Crystal, Symmetry, Case, Method, Result, expt.
FeRh4SnGe2, No. 55, -, DFT-PBE, a-axis length 5.704 Å; b-axis lattice constant 10.73 Å; length of lattice vector c 3.963 Å, -
10H-ZnS, No. 186, -3% uniaxial strain along [1-100], DFT-PBEsol, a-axis length 3.714 Å; length of lattice vector c 31.10 Å; ρ 4.264 g/cm³; mean nearest-neighbor separation 2.302 Å; distance from sulfur to the closest atom in its first coordination shell 2.302 Å; maximum first-shell bond length around sulfur 2.319 Å, "unstrained ZnS (phase not stated): density 4.09 g/cm³ (Irtran 2); unstrained ZnS (wurtzite 10H, P63mc): a = 3.824, c = 31.2 Å"
WAsBr, P-6m2, -, PBE+D3(BJ), a-axis length 3.123 Å; length of lattice vector c 13.62 Å; ρ 9.778 g/cm³; mean nearest-neighbor separation 2.629 Å; distance from arsenic to the closest atom in its first coordination shell 2.602 Å; maximum first-shell bond length around arsenic 2.602 Å, -
B2 MnAu, Pm-3m, -3% biaxial strain in the (111) plane, DFT-PBE, a-axis length 3.165 Å; ρ 13.21 g/cm³; mean nearest-neighbor separation 2.709 Å; distance from manganese to the closest atom in its first coordination shell 2.709 Å; maximum first-shell bond length around manganese 2.837 Å; lattice strain perpendicular to the (111) planes 2.212 %, "unstrained MnAu (β, CsCl type, Pm-3m): a = 3.255 Å"
Cs2LiSbCl6, No. 139, -, DFT-PBEsol, a-axis length 7.354 Å; length of lattice vector c 10.40 Å; ρ 3.586 g/cm³; mean nearest-neighbor separation 2.793 Å, -
K3B2Nb3O12, No. 157, +2.4% biaxial strain in the (0001) plane, DFT-PBEsol, a-axis length 9.016 Å; length of lattice vector c 3.858 Å; ρ 3.727 g/cm³; mean nearest-neighbor separation 1.862 Å; distance from potassium to the closest atom in its first coordination shell 2.864 Å; maximum first-shell bond length around potassium 3.347 Å, "unstrained K3B2Nb3O12 (P31m): a = 8.753, c = 3.966 Å (diffraction)"
Si2SnGeO8, No. 35, -, DFT-PBEsol, a-axis length 6.139 Å; b-axis lattice constant 6.275 Å; length of lattice vector c 5.773 Å; ρ 5.607 g/cm³; mean nearest-neighbor separation 1.819 Å, -
Pt4S3Se5, No. 156, +1.2% biaxial strain in the (0001) plane, r²SCAN+D3(BJ), a-axis length 3.701 Å; length of lattice vector c 20.32 Å; ρ 8.758 g/cm³; mean nearest-neighbor separation 2.473 Å; distance from selenium to the closest atom in its first coordination shell 2.496 Å; maximum first-shell bond length around selenium 2.507 Å, -
Ga2AlAs3, Imm2, +3% biaxial strain in the (001) plane, DFT-PBEsol, a-axis length 4.149 Å; b-axis lattice constant 12.43 Å; length of lattice vector c 5.511 Å; ρ 4.571 g/cm³; mean nearest-neighbor separation 2.485 Å; distance from aluminum to the closest atom in its first coordination shell 2.482 Å, -
ScBiAl2O6, No. 146, -, DFT-PBE, a-axis length 5.273 Å; length of lattice vector c 13.37 Å; ρ 6.251 g/cm³; mean nearest-neighbor separation 1.972 Å; distance from aluminum to the closest atom in its first coordination shell 1.886 Å; maximum first-shell bond length around aluminum 2.003 Å, -
Mn, No. 69, -, DFT-PBE, a-axis length 2.757 Å; b-axis lattice constant 3.995 Å; length of lattice vector c 4.070 Å; ρ 8.141 g/cm³; mean nearest-neighbor separation 2.427 Å, "Mn (alpha, I-43m): density 7.44 g/cm³ (293 K)"
VMo3Te2S6, No. 6, +0.8% uniaxial strain along [100], r²SCAN+D3(BJ), a-axis length 5.997 Å; b-axis lattice constant 3.216 Å; length of lattice vector c 12.63 Å; ρ 5.462 g/cm³; mean nearest-neighbor separation 2.437 Å; distance from sulfur to the closest atom in its first coordination shell 2.317 Å, -
Sn3Ge5, No. 25, -, DFT-r2SCAN, a-axis length 4.255 Å; b-axis lattice constant 8.488 Å; length of lattice vector c 6.041 Å; ρ 5.474 g/cm³; mean nearest-neighbor separation 2.560 Å, -
CdZnSn2O6, No. 146, -, DFT-PBEsol, a-axis length 5.399 Å; length of lattice vector c 14.37 Å; ρ 7.019 g/cm³; mean nearest-neighbor separation 2.061 Å; distance from zinc to the closest atom in its first coordination shell 2.050 Å; maximum first-shell bond length around zinc 2.286 Å, -
TaS2, No. 166, -0.5% biaxial strain in the (0001) plane, PBE+D3(BJ), a-axis length 3.311 Å; length of lattice vector c 35.27 Å; ρ 7.290 g/cm³; mean nearest-neighbor separation 2.463 Å; distance from tantalum to the closest atom in its first coordination shell 2.462 Å; maximum first-shell bond length around tantalum 2.464 Å, "unstrained TaS2 (delta, R-3m): a = 3.34, c = 35.94 Å; unstrained TaS2 (trigonal): density 7.16 g/cm³ (powder, x-ray diffraction)"
MgZnO2, No. 156, -, DFT-PBE, a-axis length 3.298 Å; length of lattice vector c 20.87 Å; ρ 4.112 g/cm³; mean nearest-neighbor separation 1.996 Å, -
PtIr2Al6, No. 47, -1% biaxial strain in the (001) plane, DFT-PBEsol, a-axis length 2.777 Å; b-axis lattice constant 4.223 Å; length of lattice vector c 12.88 Å; ρ 8.148 g/cm³; mean nearest-neighbor separation 2.532 Å; distance from platinum to the closest atom in its first coordination shell 2.527 Å, -
GaAlAsSb, R3m, +1% uniaxial strain along [0001], DFT-PBEsol, a-axis length 4.164 Å; length of lattice vector c 20.71 Å; ρ 4.700 g/cm³; mean nearest-neighbor separation 2.521 Å; distance from arsenic to the closest atom in its first coordination shell 2.484 Å; maximum first-shell bond length around arsenic 2.521 Å, -
HgTiNSb, No. 156, at 8 GPa, DFT-PBE, a-axis length 3.917 Å; length of lattice vector c 6.246 Å; ρ 7.689 g/cm³; mean nearest-neighbor separation 2.132 Å; distance from antimony to the closest atom in its first coordination shell 2.660 Å; maximum first-shell bond length around antimony 3.488 Å, -
PtPdSi2, P21/m, -, DFT (LDA), a-axis length 5.532 Å; b-axis lattice constant 3.545 Å; length of lattice vector c 5.939 Å; ρ 10.20 g/cm³; mean nearest-neighbor separation 2.414 Å, -
Ba2InNbO6, No. 123, at 12 GPa, DFT-PBE, a-axis length 4.076 Å; length of lattice vector c 8.249 Å; ρ 7.006 g/cm³; mean nearest-neighbor separation 2.154 Å; distance from indium to the closest atom in its first coordination shell 2.038 Å; maximum first-shell bond length around indium 2.213 Å, -
BiSb3Se3Te3, No. 160, -, r²SCAN+D3(BJ), a-axis length 4.178 Å; length of lattice vector c 60.13 Å; ρ 6.544 g/cm³; mean nearest-neighbor separation 2.958 Å; distance from selenium to the closest atom in its first coordination shell 2.822 Å; maximum first-shell bond length around selenium 3.079 Å, -
Sb2Te3, No. 166, -1% biaxial strain in the (0001) plane, PBE+D3(BJ), a-axis length 4.231 Å; length of lattice vector c 30.13 Å; ρ 6.677 g/cm³; mean nearest-neighbor separation 3.025 Å; distance from antimony to the closest atom in its first coordination shell 2.996 Å; maximum first-shell bond length around antimony 3.142 Å, "unstrained Sb2Te3 (R-3m): density 6.5 g/cm³ (300 K); unstrained Sb2Te3 (tetradymite type, R-3m): a = 4.264, c = 30.453 Å"
Hf2Zr2TiN5, No. 107, -, DFT (LDA), a-axis length 3.147 Å; length of lattice vector c 22.21 Å; ρ 9.925 g/cm³; mean nearest-neighbor separation 2.176 Å; distance from zirconium to the closest atom in its first coordination shell 2.163 Å; maximum first-shell bond length around zirconium 2.306 Å, -